Simulation summary

| compound | space group | case | theory | remark | result | observed |
|---|---|---|---|---|---|---|
| Zn3SSeTe | Cm | - | Stillinger-Weber (force field) | - | volume 23.8 Å³ per atom | - |
| SnGe5Se6 | Pm | - | GGA-PBE | doubtful: the gap is so narrow that the bands may be crossed or inverted | computed smallest direct gap 0.100 eV | - |
| IrAl2 | P4/mmm | +1% axial strain in the [110] direction | MACE-MPA-0 (machine-learned potential) | without LO-TO splitting | top optical phonon 361 cm⁻¹ | - |
| Ru2IrNiSi8 | P2/m | +0.5% equibiaxial strain in (001) | GGA-PBEsol | - | density of states within about 0.4 eV of the Fermi level 0.424 states/eV per atom; energy relative to the unstrained cell 0.241 meV/atom; mean in-plane stress, positive in tension 0.695 GPa | - |
| Nb | Im-3m | - | MACE-MPA-0 (machine-learned potential) | - | elastic constant C11 233.4 GPa; elastic constant C12 120.2 GPa; elastic constant C44 -16.72 GPa | C11 = 246.5 GPa (bcc), C12 = 134 GPa, C44 = 28.7 GPa (single crystal, 300 K) |
| GaS | R-3m | +2.4% biaxial strain parallel to (0001), zero out-of-plane strain | r2SCAN+rVV10 | - | computed band gap 1.53 eV | GaS (3-layer polytype, R-3m): band gap = 2.55 eV (film, room-temperature photoluminescence) |
| InBSb2 | P-4m2 | - | DFT-LDA | without LO-TO splitting | top optical phonon 506 cm⁻¹ | - |
| PbSb2O6-type CaSb2O6 | - | - | GGA-PBE | - | volume 13.9 Å³ per atom | volume = 13.27 Å³/atom (294 K, diffraction) |